ordered Si0.5Sn0.5 (P63mc); B3PW91; theoretical minimum direct band gap: 1.204 eV
C12H6Se6 (C2/c), at 2 GPa; BEEF-vdW; average volume per atom: 14.3 Å³ per atom; vs experiment: C12H6Se6 (C2/c) at ambient pressure: volume = 16.01 Å³/atom (295 K, diffraction)
palladium tin phosphide (PdSn3P4) (Amm2); r2SCAN; mass density: 5.006 g cm⁻³; mean nearest-neighbour (NN) spacing: 2.440 Å
lanthanum silver sulfide (La4AgS7) (C2/m), +2.4% biaxial strain in the (010) plane, other dimensions held; r2SCAN (remark: doubtful: a missing or small moment may come from starting with too little spin, or none); theoretical VBM–CBM gap: 0.00 eV
Ga (R-3m), -2.25% biaxial strain in the (0001) plane; PET-MAD-S 1.6 (machine-learned potential); strain energy per atom: 8.002 meV atom⁻¹; average in-plane stress (tensile positive): -2.775 GPa
intermetallic NbTa2W8 (C2/m); HSE06; near-Fermi-level density of states (DOS, window half-width ≈ 0.4 eV): 0.350 states/eV per atom
intermetallic CoAl2 (I4/mmm); PBEsol; K_0: 152 GPa
tin zinc selenide (SnZnSe2) (P3m1); PBEsol+D3(BJ); theoretical VBM–CBM gap: 0.00 eV
TlH2N (P21/m), +1.5% biaxial strain in the (001) plane; vdW-DF2 (remark: doubtful: a label or description may not fit the structure that was computed); electron band mass: 0.36 m_0
TiSHCl (R3m); rVV10 (remark: without LO-TO splitting); highest phonon wavenumber at q = 0 (without LO–TO splitting): 1223 cm-1
intermetallic Co5Hg (Cmmm); mBEEF; near-Fermi-level density of states (DOS, window half-width ≈ 0.2 eV): 0.668 states/eV per atom; spin polarisation near the Fermi level: -58.59 %; largest atomic spin magnetic moment: 1.809 μB
Cu2CdSnS4 (CCdTS) (Pmm2); PBEsol; mass density: 4.834 g cm⁻³; mean nearest-neighbour (NN) spacing: 2.320 Å; lattice parameter a: 3.942 Å; lattice parameter b: 7.818 Å; c-axis length: 5.423 Å; mean distance between the sulfur site and the 4 closest atoms: 2.391 Å; vs experiment: Cu2CdSnS4 (tetragonal, I-42m): density = 4.766 g/cm³ (X-ray density)
intermetallic LiHfPtGa (F-43m); r2SCAN; average volume per atom: 15.3 Å³ per atom
TiNb2WCo2 (I4mm), +3% biaxial strain in the (001) plane; HISS; near-Fermi-level density of states (DOS, window half-width ≈ 0.4 eV): 0.601 states/eV per atom; strain energy per atom: 39.01 meV atom⁻¹; average in-plane stress (tensile positive): 13.65 GPa
calcium niobium vanadium oxide (CaNbVO6) (Cm), +1.5% shear strain between [010] and [100]; HSE06; absorption edge at α = 10 μm⁻¹: 4.194 eV; reflectance (589 nm): 13.73 %; index of refraction n for 589 nm light: 2.177; optical extinction coefficient at a wavelength of 589 nm: 0.000; index of refraction n for 193 nm light: 2.622; optical extinction coefficient at a wavelength of 193 nm: 0.780
Cd3ZnSe4 (R3m); DD-PBE0; theoretical VBM–CBM gap: 1.53 eV
MgAlInGeO6 (R3), on the lattice of MgAlInSnO6; MVS; directional harmonic mean hole mass ⟨1/m_h*⟩⁻¹: 2.096 m_0
AlB3N2As2 (Pmm2); HSEsol; theoretical VBM–CBM gap: 0.28 eV
barium hafnium zirconium arsenide (Ba3HfZr2As6) (C2/m), on the lattice of Ba3HfZr2P6; r²SCAN+SOC; near-Fermi-level density of states (DOS, window half-width ≈ 0.4 eV): 0.165 states/eV per atom
C8H8OS2 (P-1), +1.5% biaxial strain in the (001) plane; r²SCAN+D3(BJ)-ATM; electron band mass: 5.23 m_0
Hg2NCl (P63/mmc); HSE06; electron band mass: 0.35 m_0
intermetallic MnPdNiGa (I-4m2), +2% biaxial strain in the (001) plane, other dimensions held; SCAN; net magnetization: 1.12 μB/atom
Hf4Si2CN (P-3m1); MACE-MPA-0 (machine-learned potential); K_0: 157 GPa
AgAlSe2 (silver aluminium selenide) (Pna21), on the lattice of AgAlS2; PBEsol (remark: doubtful: a control may not isolate what it is meant to, or may not be quite as described); theoretical VBM–CBM gap: 1.81 eV; vs experiment: unstrained AgAlSe2 (I-42d): band gap = 2.55 eV
cesium sodium samarium chloride (Cs2NaSmCl6) (Fm-3m), at 8 GPa; r2SCAN; net magnetization: 0.50 μB/atom
intermetallic YAu4Ag2 (I4/mmm), -2% biaxial strain in the (001) plane; PET-MAD-S 1.6 (machine-learned potential); average volume per atom: 19.1 Å³ per atom
indium gallium aluminum phosphide (InGaAl3P5) (R3m), +1.2% biaxial strain in the (0001) plane; SCAN; directional harmonic mean hole mass ⟨1/m_h*⟩⁻¹: 0.345 m_0; strain energy per atom: 3.842 meV atom⁻¹; average in-plane stress (tensile positive): 2.323 GPa
Nb2ZrSeTe5 (P3m1); HSE06+D3(BJ); near-Fermi-level density of states (DOS, window half-width ≈ 0.2 eV): 0.396 states/eV per atom
intermetallic AuCu (Pm-3m); HSE06; near-Fermi-level density of states (DOS, window half-width ≈ 0.2 eV): 0.229 states/eV per atom; mean Fermi velocity ⟨v_F⟩: 15.59 10⁵ m/s
Zr2Ir2SnAl (P-6m2), on the lattice of Zr2Ir2GaAl; LDA; theoretical VBM–CBM gap: 0.00 eV
lutetium nickel manganese germanide (Lu2Ni3MnGe4) (P-4m2); PBEsol+DMFT; maximum PM-phase persistent d-shell moment: 2.135 μB; max. instantaneous d moment: 2.755 μB
intermetallic Nb2RuCu3 (P63/mmc); r2SCAN (remark: without LO-TO splitting); highest phonon wavenumber at q = 0 (without LO–TO splitting): 346 cm-1